AgCa2SbO6 (space group P2_1/c)
functional: r²SCAN
bulk modulus B_0: 110 GPa

scheelite lanthanum orthoniobate
functional: HSE06
theoretical VBM–CBM gap: 5.77 eV
experiment: LaNbO4 (C2/c): optical gap = 4.35 eV (from a fit that allows for excitons, at an unstated temperature, by diffuse reflectance, on a powder)

YCu8Ga7O16 (space group C2/m)
functional: PBEsol
heat of formation: -1.47 eV/atom

(111) Mg4YPr surface (space group F-43m)
functional: r²SCAN
remark: on the Pr side of (111), nearest to Mg
r2SCAN energy of H2 fragments coadsorbed on neighboring sites: -1.30 eV